Computed values

Ti4Ru3Cu (No. 12) by PET-OMAD-S (machine-learned potential) → bulk elastic modulus 184 GPa
Ga3In3P2Sb4 (No. 8) by PET-OMAD-S (machine-learned potential) → bulk elastic modulus 50 GPa
AuI (Cmcm) by rev-vdW-DF2 → bulk elastic modulus 13 GPa [experimental value: AuI (P42/ncm): bulk modulus = 18.1 GPa (295 K, synchrotron powder XRD in a diamond-anvil cell to 3.3 GPa)]
PdAu5Ag4 (Cmmm) by r2SCAN meta-GGA → bulk elastic modulus 135 GPa
As2SSe2 (No. 166) by rev-vdW-DF2 → bulk elastic modulus 42 GPa
CaBiPO6 (No. 149) by r2SCAN meta-GGA → bulk elastic modulus 117 GPa
CaCu (Pm-3m), on the lattice of CaZn by r2SCAN meta-GGA → bulk elastic modulus 27 GPa
Nb11V (No. 65) by r2SCAN meta-GGA → bulk elastic modulus 175 GPa